We ran rev-vdW-DF2 on monoclinic Hf2Mo3Si4 (No. 14) and found that its calculated bandgap energy is 0.00 eV.
When a neutral vacant potassium site (VK) (site 1 of 2) in monoclinic K2NaInI4 (No. 10) (32-atom supercell) is calculated with r²SCAN+D3(BJ)-ATM, the net spin magnetization integrated over the cell is 1 μB and the highest spin moment of any atom is 0.353 μB.
We ran r2SCAN on a (11-20) film of PbSnTe2 (about 9 Å thick ({110} on the underlying cubic axes), with Se for the outermost Te) and found that its IP is 4.66 eV.
When a film with its surfaces parallel to the (010) planes of Ca2PdAu (~9 Å thick, indexed on the ordered crystal's axes, outermost Au replaced by Cu) is calculated with HISS+SOC, the calculated bandgap energy is 0.00 eV.
We ran r²SCAN+SOC on the (110) surface of Ta5Pd (P4/mmm) (7.0 Å film) (remark: doubtful: it includes the strain energy of another functional's geometry) and found that its surface energy σ is 2.58 J/m^2.
When cubic CePt3B (No. 221) is calculated with r2SCAN, the net spin moment is 0.10 μ_B/atom.
When substitutional niobium on the vanadium site (Nb_{V}) (9-fold site) in orthorhombic SrV3O7 (No. 59) (1 in every 12 substituted) is calculated with r2SCAN (remark: doubtful: the cell's symmetry or starting geometry may have kept it from a lower structure), the ΔE_sub is 0.25 eV.
We ran LDA on the (001) surface of InGa2AlS6 (C2/c) (12.4 Å film) and found that its electron affinity χ is 4.90 eV.
We ran PBEsol on the (311) surface of Po (Pm-3m) (11.9 Å film) and found that its surface energy σ is 0.34 J/m^2.
When orthorhombic FeCo4Si3 (No. 65) is calculated with LDA (remark: doubtful), the ΔEf is -0.59 eV atom⁻¹.
When a neutral sulfur antisite on the mercury site (SHg) in trigonal BeCdHgS3 (No. 156) (24-atom supercell, elemental reference states) is calculated with HSE06 (remark: doubtful: it includes the strain energy of another functional's geometry), the defect formation energy is 3.04 eV.
When rhombohedral ordered Mg0.25Cd0.25Hg0.5Te (No. 160) is calculated with PBEsol, the cell volume per atom is 34.1 Å3/atom.
In experiments on NaSO2 (P2/c), the formation enthalpy is -1232 kJ/mol for Na2S2O4 (298.15 K, evaluated thermochemical data). When monoclinic NaSO2 (No. 13) is calculated with PBEsol, the ΔEf is -1.51 eV atom⁻¹.
We ran r2SCAN on a sheet of HfZrTi2S8 (C2/m) (1 layer) and found that its IP is 6.37 eV.
We ran OFR2 on the (100) facet of tetragonal TiAg4 (No. 87) (thickness t = 12.8 Å) (remark: doubtful: the average over energy may be far from the value at the Fermi level itself, and can even change the other way) and found that its electronic DOS in a window of about ±0.2 eV centered on the Fermi energy is 0.678 states/eV per atom.
When Ba5Rh2Au (Fmmm) is calculated with vdW-DF3-opt2, the electronic DOS in a window of about ±0.4 eV centered on the Fermi energy is 0.668 states/eV per atom.